HSE gives CInNiRh₂ (P4/mmm) a volume of 13 Å³ per atom.

MACE-MPA-0 (machine-learned potential) predicts that Ba3ReO6 (I4/m) has a volume of 17 Å³ per atom.

PET-OMAD-S (machine-learned potential) predicts that Pt₇Zn₂ (P3̄1m) has a volume of 15 Å³ per atom.

GGA-PBEsol gives CN₂O₃Ti₁₂ (Cmm2) a volume of 12 Å³ per atom.

MACE-MPA-0 (machine-learned potential) gives HfOTi₂Zr (P4/mmm) a volume of 16 Å³ per atom.

PET-MAD-S 1.6 (machine-learned potential) gives Zr8PdPt7Sn2Ge2Si4 (Cm) a volume of 20 Å³ per atom.

GGA-PBEsol gives CuOSc₃ (Cmcm) a volume of 16 Å³ per atom.

r2SCAN+D3(BJ)-ATM predicts that Cd₂Sr (Imma) has a volume of 28 Å³ per atom. Measurements on Cd2Sr (Imma) find a volume of 28.46 Å³/atom (diffraction).

r²SCAN gives Mg4RhNi (I422) a volume of 18 Å³ per atom.

PET-OMAD-S (machine-learned potential) gives Al₄AsNP₂ (Pmm2) a volume of 18 Å³ per atom.

MACE-MPA-0 (machine-learned potential) gives Cu2SiTe3 (Cc) a volume of 27 Å³ per atom.

PET-MAD-S 1.6 (machine-learned potential) predicts that La₃Mg₃PdPt₂ (P6̄2m) has a volume of 24 Å³ per atom.

r²SCAN gives PbS₂Ta (Cmcm) a volume of 22 Å³ per atom.

GGA-PBEsol gives CuSc₆Se₂ (P6̄2m) a volume of 19 Å³ per atom.

PET-OMAD-S (machine-learned potential) predicts that In₄N₂PSb (Cm) has a volume of 22 Å³ per atom.

GGA-PBEsol predicts that As₃Cu₄SbSr₄ (I4mm) has a volume of 22 Å³ per atom.

r²SCAN predicts that Br₅InK₄ (I4/m) has a volume of 36 Å³ per atom.

PET-OMat-S (machine-learned potential) gives GaNiPt₄ (Cmmm) a volume of 15 Å³ per atom.

r²SCAN predicts that Al₃As₂BN₂ (Cm) has a volume of 14 Å³ per atom.

r2SCAN+rVV10 gives Y2NiN2 (I4/mmm) a volume of 14 Å³ per atom.

PET-OMat-S (machine-learned potential) predicts that Au₈CuSn₂ (C2/m) has a volume of 19 Å³ per atom.

GGA-PBEsol predicts that CrFeMn₁₂W₂ (Imm2) has a volume of 11 Å³ per atom.

r²SCAN predicts that Co₂PdTi₂ (P4/mbm) has a volume of 13 Å³ per atom.

EAM (force field) predicts that Co₆NiPd (Pmm2) has a volume of 12 Å³ per atom.

PET-OMat-S (machine-learned potential) gives As₃BGa₃N (Cm) a volume of 18 Å³ per atom.

HSE06+D3 gives CdSe₃Zn₂ (P2₁/m) a volume of 24 Å³ per atom.

r2SCAN+SOC gives IrV₉ (C2/m) a volume of 13 Å³ per atom.

MACE-MPA-0 (machine-learned potential) gives Ag₄In₄Se₇Te (P1) a volume of 30 Å³ per atom.

PET-MAD-S 1.6 (machine-learned potential) gives AuBiIn (R3̄m) a volume of 26 Å³ per atom.

OFR2 predicts that MoN₈U₂W (I4/mmm) has a volume of 11 Å³ per atom.

HSE predicts that INa₂O₆Sc (R3̄) has a volume of 12 Å³ per atom.

rVV10 predicts that CuMnTe₃Y (Cmcm) has a volume of 28 Å³ per atom.